AgCo (space group P6$_{3}$/mmc, #194) / DFT-PBEsol / mean atomic volume 14 A^3/atom
AlAsBrCu (space group I2$_{1}$2$_{1}$2$_{1}$, #24), +0.8% biaxial strain in the (001) plane / DFT-PBE / mean atomic volume 26 A^3/atom
alpha-cristobalite SiO2 (space group P41212), +2.4% biaxial strain in the (001) plane / non-SCC DFTB (tight binding) / mean atomic volume 14 A^3/atom; vs lab value: unstrained SiO2 (P41212): volume = 14.35 Å³/atom (diffraction)
MoS$_{2}$Se$_{2}$V (space group P-6m2, #187), at 1.5 GPa / PBE+D3(BJ) / mean atomic volume 18 A^3/atom